Calculated properties

CaCu5-type Ni5La in P6/mmm | r²SCAN+D3 | aggregate shear modulus 65.8 GPa | Young's modulus (isotropic average) 173 GPa | orientation-averaged Poisson's ratio 0.312 | C11 226 GPa | C12 118 GPa | C13 99.9 GPa; vs measured: shear modulus 62.34 GPa (polycrystal, 0 K, resonant ultrasound), Young's modulus 162.8 GPa (0 K, resonant ultrasound), Poisson's ratio 0.31 (ultrasound), C11 190 GPa (hexagonal), C12 96.9 GPa (hexagonal), C13 84.8 GPa (hexagonal)
Na3Li(SO4)2·6H2O in R3c | vdW-DF-cx | aggregate shear modulus 15.6 GPa | Young's modulus (isotropic average) 39.8 GPa | orientation-averaged Poisson's ratio 0.277 | C11 53.0 GPa | C12 19.8 GPa | C13 17.5 GPa
CaB3O3(OH)5·4H2O in P21/c | SCAN (remark: it relaxed far from the starting structure) | aggregate shear modulus 14.9 GPa | Young's modulus (isotropic average) 38.8 GPa | orientation-averaged Poisson's ratio 0.306 | C11 59.6 GPa | C12 24.8 GPa | C13 17.4 GPa
CaB6 in Pm-3m | vdW-DF3-opt2 | aggregate shear modulus 84.6 GPa | Young's modulus (isotropic average) 215 GPa | orientation-averaged Poisson's ratio 0.268 | C11 443 GPa | C12 9.9 GPa | C13 9.9 GPa; vs measured: Young's modulus 451 GPa (CaB6 type)
scheelite-type HfGeO4 | PBE0 | aggregate shear modulus 106 GPa | Young's modulus (isotropic average) 276 GPa | orientation-averaged Poisson's ratio 0.307 | C11 446 GPa | C12 184 GPa | C13 144 GPa
blue gold (In2Au) | LDA | aggregate shear modulus 22.6 GPa | Young's modulus (isotropic average) 61.8 GPa | orientation-averaged Poisson's ratio 0.366 | C11 102 GPa | C12 64.3 GPa | C13 64.3 GPa
B1 YSb | HSE06 | aggregate shear modulus 40.2 GPa | Young's modulus (isotropic average) 99.7 GPa | orientation-averaged Poisson's ratio 0.240 | C11 154 GPa | C12 19.1 GPa | C13 19.1 GPa
zircon-type VTbO4 | r²SCAN+rVV10 | aggregate shear modulus 53.1 GPa | Young's modulus (isotropic average) 142 GPa | orientation-averaged Poisson's ratio 0.340 | C11 272 GPa | C12 51.9 GPa | C13 91.4 GPa; vs measured: C11 240 GPa, C12 55 GPa
alpha-B6O | vdW-DF2 | aggregate shear modulus 209 GPa | Young's modulus (isotropic average) 475 GPa | orientation-averaged Poisson's ratio 0.138 | C11 573 GPa | C12 106 GPa | C13 45.6 GPa; vs measured: shear modulus 204 GPa (isotropic average), Young's modulus 484 GPa (polycrystal, 99% dense, pulse-echo ultrasound)
dioptase (CuSiO3·H2O) | optB86b-vdW | aggregate shear modulus 39.2 GPa | Young's modulus (isotropic average) 103 GPa | orientation-averaged Poisson's ratio 0.313 | C11 147 GPa | C12 69.3 GPa | C13 57.9 GPa
chalcopyrite-type ZnGeP2 | PBE | aggregate shear modulus 48.9 GPa | Young's modulus (isotropic average) 120 GPa | orientation-averaged Poisson's ratio 0.230 | C11 120 GPa | C12 50.7 GPa | C13 52.2 GPa
hcp Zn in P63/mmc | PBE+D3 | aggregate shear modulus 45.6 GPa | Young's modulus (isotropic average) 116 GPa | orientation-averaged Poisson's ratio 0.270 | C11 190 GPa | C12 52.6 GPa | C13 63.3 GPa; vs measured: shear modulus 38 GPa, Young's modulus 94 GPa (hcp), Poisson's ratio 0.25 (rolled), C11 161 GPa (hcp), C12 36.4 GPa (single crystal, 300 K), C13 50.8 GPa (hexagonal, single crystal)
Cr2NiO4 in Fd-3m | AM05 | aggregate shear modulus 42.5 GPa | Young's modulus (isotropic average) 119 GPa | orientation-averaged Poisson's ratio 0.397 | C11 234 GPa | C12 172 GPa | C13 172 GPa; vs measured: C11 252 GPa (spinel), C12 140 GPa (spinel)
fluorite-type BaF2 | BEEF-vdW | aggregate shear modulus 22.8 GPa | Young's modulus (isotropic average) 59.2 GPa | orientation-averaged Poisson's ratio 0.298 | C11 81.7 GPa | C12 32.3 GPa | C13 32.3 GPa; vs measured: shear modulus 25 GPa (cubic, polycrystal, 293 K), Young's modulus 65.3 GPa (single crystal, in the (111) plane, from single-crystal elastic compliances), Poisson's ratio 0.303 (fluorite, single crystal, 295 K, Hill average of single-crystal constants, ultrasonic pulse), C11 89.1 GPa (single crystal, 300 K, adiabatic), C12 42 GPa (300 K)
ErVO4 in I41/amd | LDA | aggregate shear modulus 57.7 GPa | Young's modulus (isotropic average) 155 GPa | orientation-averaged Poisson's ratio 0.341 | C11 296 GPa | C12 63.1 GPa | C13 99.5 GPa; vs measured: C11 256.6 GPa (Brillouin scattering), C12 53 GPa (Brillouin scattering), C13 79 GPa (Brillouin scattering)
rocksalt LaS in Fm-3m | r²SCAN+D4 | aggregate shear modulus 42.1 GPa | Young's modulus (isotropic average) 109 GPa | orientation-averaged Poisson's ratio 0.291 | C11 207 GPa | C12 26.2 GPa | C13 26.2 GPa
cubic NbKO3 | PBE+D3 | aggregate shear modulus 118 GPa | Young's modulus (isotropic average) 291 GPa | orientation-averaged Poisson's ratio 0.235 | C11 402 GPa | C12 73.3 GPa | C13 73.3 GPa; vs measured: C11 255 GPa (cubic perovskite), C12 80 GPa (cubic perovskite)
YLF (YLiF4) | BLYP | aggregate shear modulus 33.1 GPa | Young's modulus (isotropic average) 86.7 GPa | orientation-averaged Poisson's ratio 0.308 | C11 114 GPa | C12 47.0 GPa | C13 54.4 GPa; vs measured: shear modulus 32 GPa, Young's modulus 75 GPa, Poisson's ratio 0.33 (laser rod material), C11 121 GPa (tetragonal, single crystal, 298 K), C12 60.9 GPa (single crystal), C13 52.6 GPa (single crystal)
C16 NiZr2 in I4/mcm | r²SCAN | aggregate shear modulus 17.8 GPa | Young's modulus (isotropic average) 51.0 GPa | orientation-averaged Poisson's ratio 0.431 | C11 165 GPa | C12 136 GPa | C13 89.0 GPa; vs measured: C11 154.77 GPa (single crystal, 293 K), C12 128.2 GPa (single crystal, 293 K), C13 85 GPa (CuAl2 (C16) type); NiZr2 (I4/mcm): Young's modulus 76.82 GPa (polycrystal, film, nanoindentation)
rocksalt SnTe in Fm-3m | r²SCANh | aggregate shear modulus 30.6 GPa | Young's modulus (isotropic average) 74.5 GPa | orientation-averaged Poisson's ratio 0.218 | C11 128 GPa | C12 2.3 GPa | C13 2.3 GPa; vs measured: shear modulus 20.8 GPa (isotropic average of measured elastic constants), Young's modulus 51.2 GPa (ultrasonic pulse echo), Poisson's ratio 0.267 (isotropic average of measured elastic constants), C11 112.5 GPa (298 K), C12 2.1 GPa (cubic, 293 K)
B1 AgBr | PBEsol | aggregate shear modulus 10.5 GPa | Young's modulus (isotropic average) 29.5 GPa | orientation-averaged Poisson's ratio 0.406 | C11 77.8 GPa | C12 39.6 GPa | C13 39.6 GPa; vs measured: shear modulus 8.7 GPa (treated as isotropic solid), Young's modulus 25.3 GPa, Poisson's ratio 0.399 (rock salt, single crystal, 300 K, Hill average of measured single-crystal constants, ultrasonic pulse), C11 56 GPa (NaCl structure), C12 32.8 GPa (cubic, single crystal, 298 K)
fcc Ir | vdW-DF3-opt2 | aggregate shear modulus 229 GPa | Young's modulus (isotropic average) 569 GPa | orientation-averaged Poisson's ratio 0.242 | C11 610 GPa | C12 246 GPa | C13 246 GPa; vs measured: shear modulus 209.9 GPa, Young's modulus 510 GPa, Poisson's ratio 0.26, C11 580 GPa (single crystal, 300 K), C12 242 GPa (single crystal, 300 K)
Be4B in P4/nmm | r²SCAN0 | aggregate shear modulus 161 GPa | Young's modulus (isotropic average) 351 GPa | orientation-averaged Poisson's ratio 0.0887 | C11 397 GPa | C12 -14.3 GPa | C13 51.1 GPa; vs measured: shear modulus 135 GPa (ceramic, contains BeO and BeB2 impurities and some porosity), Poisson's ratio 0.094 (ceramic, 1.5% voids)
Nb2CAs MAX phase in P63/mmc | r²SCAN+D3 | aggregate shear modulus 135 GPa | Young's modulus (isotropic average) 336 GPa | orientation-averaged Poisson's ratio 0.249 | C11 360 GPa | C12 123 GPa | C13 167 GPa
strontianite (SrCO3) in Pnma | BEEF-vdW | aggregate shear modulus 27.9 GPa | Young's modulus (isotropic average) 71.2 GPa | orientation-averaged Poisson's ratio 0.277 | C11 66.8 GPa | C12 25.5 GPa | C13 34.8 GPa; vs measured: shear modulus 31 GPa (Brillouin scattering)
cubic ZnS | rVV10 | aggregate shear modulus 32.1 GPa | Young's modulus (isotropic average) 83.5 GPa | orientation-averaged Poisson's ratio 0.302 | C11 96.3 GPa | C12 57.5 GPa | C13 57.5 GPa; vs measured: shear modulus 31.5 GPa (cubic), Young's modulus 74.5 GPa (Cleartran), Poisson's ratio 0.29 (sphalerite, CVD material), C11 106.7 GPa (zincblende), C12 65 GPa (cubic, single crystal)
cubic MnTlCl3 | PBEsol | aggregate shear modulus 18.9 GPa | Young's modulus (isotropic average) 49.0 GPa | orientation-averaged Poisson's ratio 0.298 | C11 68.9 GPa | C12 26.2 GPa | C13 26.2 GPa
SnNb2C MAX phase | RPBE | aggregate shear modulus 77.7 GPa | Young's modulus (isotropic average) 199 GPa | orientation-averaged Poisson's ratio 0.283 | C11 247 GPa | C12 92.4 GPa | C13 115 GPa; vs measured: Young's modulus 216 GPa
Ga4Bi2O9 in Pbam | SCAN | aggregate shear modulus 56.3 GPa | Young's modulus (isotropic average) 143 GPa | orientation-averaged Poisson's ratio 0.269 | C11 145 GPa | C12 73.8 GPa | C13 63.4 GPa
cubic CdSe in F-43m | r²SCAN | aggregate shear modulus 15.4 GPa | Young's modulus (isotropic average) 41.9 GPa | C11 63.4 GPa | C12 46.2 GPa | C13 46.2 GPa | C33 63.4 GPa; vs measured: CdSe (F-43m): Young's modulus 53 GPa (film, on GaSb (211)B substrate, nanoindentation); CdSe (P63mc): shear modulus 15.3 GPa
TbB4 in P4/mbm | r²SCAN+rVV10 | aggregate shear modulus 156 GPa | Young's modulus (isotropic average) 366 GPa | orientation-averaged Poisson's ratio 0.176 | C11 470 GPa | C12 76.7 GPa | C13 35.6 GPa
Co3O4 in Fd-3m | vdW-DF-cx | aggregate shear modulus 80.0 GPa | Young's modulus (isotropic average) 215 GPa | orientation-averaged Poisson's ratio 0.341 | C11 317 GPa | C12 178 GPa | C13 178 GPa; vs measured: shear modulus 83.7 GPa (polycrystal, 295 K, resonant ultrasound spectroscopy), Young's modulus 219 GPa (polycrystal, 295 K, resonant ultrasound spectroscopy), Poisson's ratio 0.308 (polycrystal, 295 K, resonant ultrasound spectroscopy)